Q: What does PET-OMat-S (machine-learned potential) give for tetragonal PtMn (#123) (uniaxial strain ∥ [001]: +3%) (remark: doubtful: it relaxed to a cell whose proportions differ from the given one's by over 8%)?
A: The energy relative to the unstrained cell is 4.846 meV/atom and the uniaxial stress, positive in tension is 3.408 GPa.

Task: estimate the HSE06 hybrid DFT result for cubic Ca<sub>2</sub>TiSiO<sub>6</sub> (#225).
Answer: calculated band gap 4.08 eV

Task: estimate the AM05 result for tetragonal SrBiNO<sub>2</sub> (#140) (at 5 GPa) (remark: doubtful).
Answer: density of states within about 0.2 eV of the Fermi level 0.338 states/eV per atom

Task: estimate the DFT (PBEsol) result for orthorhombic ordered Hf<sub>0.5</sub>Ti<sub>0.5</sub>O<sub>2</sub> (#31) ((001) in-plane biaxial strain of +0.75%).
Answer: lattice constant a 3.911 Å, lattice constant b 6.255 Å, lattice constant c 9.113 Å, density 4.325 g/cm³, mean distance to the nearest neighbour 1.884 Å and shortest distance from Ti to its first shell of neighbours 1.791 Å
When unstrained Hf0.5Ti0.5O2 (Pbcn) is measured, the density is 7.21 g/cm³.

Q: What does DFT (PBEsol) give for delta-WN (P-6m2) (+1% biaxial strain in the (0001) plane)?
A: The mean Fermi velocity is 7.216 10⁵ m/s, the energy relative to the unstrained cell is 4.020 meV/atom and the mean in-plane stress, positive in tension is 6.556 GPa.

Q: What does PET-OMat-S (machine-learned potential) give for tetragonal LiZnPO<sub>4</sub> (#82) (uniaxial strain ∥ [001]: -1%)?
A: The volume is 12.3 Å³ per atom.
When unstrained LiZnPO4 (Cc) is measured, the volume is 12.02 Å³/atom (diffraction).

Task: estimate the DFT (PBEsol) result for rhombohedral PbCdTe<sub>2</sub> (#166) ((0001) in-plane biaxial strain of +1.5%).
Answer: calculated band gap 0.00 eV

Task: estimate the DFT (PBE) result for LiTmLa₂Ni₃ (Cmcm).
Answer: volume 20.7 Å³ per atom